Task: estimate the PBE+D3(BJ) result for neutral selenium on the tin site (next to 3 S and 3 Se) in Sn2HfS4Se2 in P3m1 (36-atom supercell, referenced to the pure elements).
Answer: formation energy 1.74 eV

Task: estimate the PET-OMat-S (machine-learned potential) result for Sc4AlInN6 in C2.
Answer: formation energy -1.41 eV/atom

Task: estimate the PBE+D3(BJ) result for a sheet of TaSe2 in C2/m (2 layers).
Answer: mean distance to the nearest neighbour 2.562 Å, height between the outermost atoms 9.648 Å and mean spacing of the layers 6.124 Å

Q: What does PBEsol give for CuPt-ordered In0.5Ga0.5P(11-20) surface (8.1 Å thick layer)?
A: The electron affinity is 4.01 eV.

Q: What does TPSS give for a neutral Zr-on-V antisite in ZrTiVN3 in P3m1 (24-atom cell, from the pure elements) (remark: doubtful: it includes the strain energy of another functional's geometry)?
A: The formation energy is -1.30 eV.

Q: What does PBEsol give for α-Ta?
A: The volume is 17.7 Å³/atom.
In experiments on it, the volume is 18.06 Å³/atom (diffraction).

Q: What does r²SCAN+rVV10 give for a neutral Se vacancy (site 2 of 2) in Mo2S2SeTe in P3m1 (36-atom cell)?
A: The mean outward shift of the defect site's first shell of neighbours is -0.021 Å and the largest shift of a host atom is 0.059 Å.

Task: estimate the revPBE+D3 result for ordered In0.25Ga0.25Al0.5Sb(010) surface in Cm (8.8 Å thick layer).
Answer: electron affinity 3.71 eV

Task: estimate the PET-MAD-S 1.6 (machine-learned potential) result for AlIn2F9 in P-3m1.
Answer: volume 15.5 Å³/atom

Q: What does PBE give for AlGa4InSb6 in P3m1?
A: The lattice constant a is 4.447 Å and the lattice constant c is 21.84 Å.

Q: What does PBEsol give for Fe2KAs2 in I4/mmm?
A: The lattice constant a is 3.679 Å, the lattice constant c is 13.88 Å, the density is 5.315 g/cm³, the mean distance to the nearest neighbour is 2.511 Å and the shortest distance between two atoms is 2.306 Å.
As measured, it has a = 3.842, c = 13.861 Å (ThCr2Si2 type, X-ray diffraction).

Q: What does SevenNet-l3i5 (machine-learned potential) give for Se substituting for P (next to 3 Al and 1 Ga) in GaAlP2 in R3m (under +4.5% of biaxial strain in the (0001) plane ({111} on the underlying cubic axes), 1 in 14)?
A: The substitution energy is -0.61 eV.